DFT results

GGA-PBEsol run on BaPbTi2O6 [Fm-3m], at a pressure of 12 GPa finished: a = 7.751 Å, crystallographic density Dx = 7.649 g/cm^3, average nearest-neighbor distance ⟨dNN⟩ = 2.098 Å, minimum distance from O to its nearest neighbors = 1.938 Å, distance from O to its farthest first-shell neighbor = 1.938 Å, ΔV/V0 = -5.537 %
GGA-PBE run on CaAl2Ge2 [P-3m1], [0001] axis strained uniaxially by +0.8% finished: a = 4.199 Å, c-axis length = 7.217 Å, crystallographic density Dx = 3.606 g/cm^3, average nearest-neighbor distance ⟨dNN⟩ = 2.658 Å, minimum distance from Ca to its nearest neighbors = 3.066 Å, distance from Ca to its farthest first-shell neighbor = 3.066 Å [measured: unstrained CaAl2Ge2 (P-3m1): a = 4.175, c = 7.173 Å (powder, X-ray diffraction)]
GGA-PBEsol run on Mn3AgN [P-4m2], -2% biaxial strain in the (001) plane finished: a = 3.831 Å, c-axis length = 3.836 Å, crystallographic density Dx = 8.455 g/cm^3, average nearest-neighbor distance ⟨dNN⟩ = 2.065 Å, minimum distance from Ag to its nearest neighbors = 2.658 Å, distance from Ag to its farthest first-shell neighbor = 2.764 Å
GGA-PBE run on SnHgTeSe, ultrathin sheet, uniaxial strain εyy = -0.75%, y in-plane and ⊥ shortest lattice vector finished: a = 5.929 Å, unit cell dimension b = 5.944 Å, average nearest-neighbor distance ⟨dNN⟩ = 2.914 Å, geometric thickness (center to center of the outermost atoms) = 3.733 Å, minimum distance from Se to its nearest neighbors = 2.712 Å, distance from Se to its farthest first-shell neighbor = 2.987 Å
GGA-PBEsol run on Ta2N [P-3m1], -3.6% uniaxial strain along [0001] finished: a = 3.124 Å, c-axis length = 4.647 Å, crystallographic density Dx = 15.89 g/cm^3, average nearest-neighbor distance ⟨dNN⟩ = 2.149 Å, minimum distance from Ta to its nearest neighbors = 2.149 Å, distance from Ta to its farthest first-shell neighbor = 2.149 Å [measured: unstrained Ta2N (Mo2C type, pseudohexagonal, P-3m1): a = 3.048, c = 4.918 Å; unstrained Ta2N (phase not stated): density 15.46 g/cm³ (300 K)]
GGA-PBE run on HfWO5 [I4mm] finished: a = 5.321 Å, c-axis length = 9.697 Å, crystallographic density Dx = 5.351 g/cm^3, average nearest-neighbor distance ⟨dNN⟩ = 1.875 Å
rev-vdW-DF2 run on SnGeO2 [P4/nmm], -0.8% biaxial strain in the (001) plane finished: a = 3.699 Å, c-axis length = 9.268 Å, crystallographic density Dx = 5.848 g/cm^3, average nearest-neighbor distance ⟨dNN⟩ = 2.157 Å, minimum distance from O to its nearest neighbors = 2.102 Å, distance from O to its farthest first-shell neighbor = 2.211 Å
GGA-PBEsol run on Al3NPAs [P3m1] finished: a = 3.651 Å, c-axis length = 9.107 Å, crystallographic density Dx = 3.172 g/cm^3, average nearest-neighbor distance ⟨dNN⟩ = 2.148 Å
r²SCAN run on Ga6AlSb7 [Imm2], at a pressure of 6 GPa finished: a = 4.220 Å, unit cell dimension b = 29.50 Å, c-axis length = 5.951 Å, crystallographic density Dx = 5.817 g/cm^3, average nearest-neighbor distance ⟨dNN⟩ = 2.578 Å, minimum distance from Al to its nearest neighbors = 2.591 Å
GGA-PBEsol run on In2Ga3AsN4 [P1], [001] axis strained uniaxially by +1.6% finished: a = 4.948 Å, unit cell dimension b = 5.911 Å, c-axis length = 6.078 Å, crystallographic density Dx = 6.374 g/cm^3, average nearest-neighbor distance ⟨dNN⟩ = 2.053 Å, minimum distance from As to its nearest neighbors = 2.375 Å
LDA run on ScTaO4 (scandium orthotantalate) [P-4m2] finished: a = 3.462 Å, c-axis length = 5.078 Å, crystallographic density Dx = 7.908 g/cm^3, average nearest-neighbor distance ⟨dNN⟩ = 2.008 Å
PBE+U run on CaNiV3O10 [P-1] finished: a = 6.192 Å, unit cell dimension b = 7.352 Å, c-axis length = 9.025 Å
PBE+D3(BJ) run on TiSnS4 [P3m1], ε_biax = -1% in the (0001) plane finished: a = 3.494 Å, c-axis length = 11.54 Å, crystallographic density Dx = 4.011 g/cm^3, average nearest-neighbor distance ⟨dNN⟩ = 2.488 Å, minimum distance from Sn to its nearest neighbors = 2.536 Å, distance from Sn to its farthest first-shell neighbor = 2.538 Å
GGA-PBE run on W3MoB8 [P3m1], [0001] axis strained uniaxially by +1.6% finished: a = 3.007 Å, c-axis length = 14.27 Å, crystallographic density Dx = 10.90 g/cm^3, average nearest-neighbor distance ⟨dNN⟩ = 1.941 Å, minimum distance from W to its nearest neighbors = 2.232 Å, distance from W to its farthest first-shell neighbor = 2.399 Å
GGA-PBE run on alpha-germanium(II) telluride, at a pressure of 2 GPa finished: a = 4.174 Å, c-axis length = 10.54 Å, crystallographic density Dx = 6.276 g/cm^3, average nearest-neighbor distance ⟨dNN⟩ = 2.835 Å, minimum distance from Ge to its nearest neighbors = 2.835 Å, distance from Ge to its farthest first-shell neighbor = 2.835 Å [measured: GeTe (R3m) at ambient pressure: density 6.14 g/cm³; GeTe (rhombohedral, R3m) at ambient pressure: a = 4.17, c = 10.71 Å]
r²SCAN run on In2GaAlS6 [P-6m2] finished: a = 3.953 Å, c-axis length = 15.44 Å, crystallographic density Dx = 4.120 g/cm^3, average nearest-neighbor distance ⟨dNN⟩ = 2.442 Å, minimum distance from Al to its nearest neighbors = 2.283 Å, distance from Al to its farthest first-shell neighbor = 2.461 Å
GGA-PBEsol run on Mg5Cd3S8 [P-4] finished: a = 5.710 Å, c-axis length = 11.44 Å, crystallographic density Dx = 3.183 g/cm^3, average nearest-neighbor distance ⟨dNN⟩ = 2.458 Å, minimum distance from S to its nearest neighbors = 2.441 Å, distance from S to its farthest first-shell neighbor = 2.528 Å
GGA-PBE run on Ti2TaNb3N6 [Cm], ε_biax = -1.2% in the (100) plane finished: a = 13.53 Å, unit cell dimension b = 3.042 Å, c-axis length = 6.117 Å, crystallographic density Dx = 8.651 g/cm^3, average nearest-neighbor distance ⟨dNN⟩ = 2.130 Å, minimum distance from Ta to its nearest neighbors = 2.123 Å
GGA-PBEsol run on Hg2PF [R3m] finished: a = 4.218 Å, c-axis length = 18.00 Å, crystallographic density Dx = 8.104 g/cm^3, average nearest-neighbor distance ⟨dNN⟩ = 2.456 Å
r²SCAN run on TaVO5 [P2/m], at a pressure of 2.5 GPa finished: a = 3.781 Å, unit cell dimension b = 3.650 Å, c-axis length = 12.56 Å, crystallographic density Dx = 6.024 g/cm^3, average nearest-neighbor distance ⟨dNN⟩ = 1.830 Å, minimum distance from O to its nearest neighbors = 1.727 Å
GGA-PBE run on Sc2NiGa8 [P4/mmm] finished: a = 4.157 Å, c-axis length = 10.75 Å
GGA-PBE run on ZrSb2 (zirconium diantimonide) [Fddd], ε_biax = -2.25% in the (100) plane finished: a = 5.741 Å, unit cell dimension b = 9.181 Å, c-axis length = 10.44 Å, crystallographic density Dx = 8.084 g/cm^3, average nearest-neighbor distance ⟨dNN⟩ = 3.034 Å, minimum distance from Sb to its nearest neighbors = 3.034 Å
GGA-PBEsol run on PtNi4Zn5 [C2/m], [100] axis strained uniaxially by -3% finished: a = 7.428 Å, unit cell dimension b = 3.876 Å, c-axis length = 8.419 Å, crystallographic density Dx = 10.47 g/cm^3, average nearest-neighbor distance ⟨dNN⟩ = 2.467 Å, minimum distance from Ni to its nearest neighbors = 2.442 Å
GGA-PBEsol run on Sc3In2N5 [R-3m], [0001] axis strained uniaxially by -1% finished: a = 3.228 Å, c-axis length = 38.79 Å, crystallographic density Dx = 6.183 g/cm^3, average nearest-neighbor distance ⟨dNN⟩ = 2.258 Å, minimum distance from In to its nearest neighbors = 2.301 Å, distance from In to its farthest first-shell neighbor = 2.303 Å